Computed values

compound & space group & system & theory & remark & atomic volume [Å^3/atom] & measured \\
\hline
KNaMg2As2 & P4mm, #99 & - & PBEsol+D3 & - & 24.3 & - \\
PtAg5 & P-6m2, #187 & - & r2SCAN-L & - & 17.2 & - \\
Ni2CuAl3 & Cmmm, #65 & - & MS1 & - & 12.1 & - \\
HfTiS4 & C2/c & - & r2SCAN+rVV10 & - & 20.8 & - \\
Ge2NiCl6 & P-3, #147 & - & DFT (LDA) & - & 22.0 & - \\
La2CuNiSb2 & P-6m2, #187 & - & DFT-PBEsol & - & 23.5 & - \\
Zn7Se4S2Te & Cm, #8 & - & r2SCAN+D3(BJ)-ATM & - & 22.3 & - \\
V2CPb & P63/mmc, #194 & - & HISS & - & 14.0 & - \\
PdAl2 & Fm-3m, #225 & +1.2% (001) biaxial strain & MEAM (force field) & - & 15.8 & - \\
Cu3O & P-31m, #162 & - & DFT-r2SCAN & - & 10.7 & - \\
GeSiO4 & Cmmm, #65 & -0.8% (010) biaxial strain & DFT-r2SCAN & - & 8.4 & - \\
Li3BiSe4 & Cmmm, #65 & - & DFT-PBEsol & - & 20.4 & - \\
PtAu5 & C2/m, #12 & under 8 GPa & EAM (force field) & - & 16.9 & - \\
In6AlAs6Sb & R3m & - & DFT-r2SCAN & - & 28.6 & - \\
Si3Sn & Pm-3m, #221 & - & rev-vdW-DF2 & - & 18.6 & - \\
Pb2AlNbO6 & Fm-3m, #225 & - & MACE-MPA-0 (machine-learned potential) & - & 12.6 & - \\
B2 VRu & - & +1.5% uniaxial deformation along [111] & DFT-r2SCAN & - & 13.4 & unstrained VRu (Pm-3m): volume = 13.50 Å³/atom (diffraction) \\
SiGe4C & Cm, #8 & - & SevenNet-l3i5 (machine-learned potential) & doubtful: it relaxed to a cell whose proportions differ from the given one's by over 8% & 18.6 & - \\
CsHgZn3As3 & Pmm2, #25 & - & DFT-PBEsol & - & 23.7 & - \\
BeHg2ZnTe4 & Pmm2, #25 & - & DFT-r2SCAN & - & 30.2 & - \\
Sc4AlGa3 & Cm, #8 & - & DFT-r2SCAN & - & 19.7 & - \\
BiAsO4 & I41/a, #88 & - & r2SCAN+D3(BJ)-ATM & - & 12.6 & volume = 12.58 Å³/atom (diffraction) \\
Hg2Ge2Sb3As & C2, #5 & - & N12 & - & 29.8 & - \\
MgTiZn & P4/nmm, #129 & - & DFT-HSE06 & - & 17.7 & - \\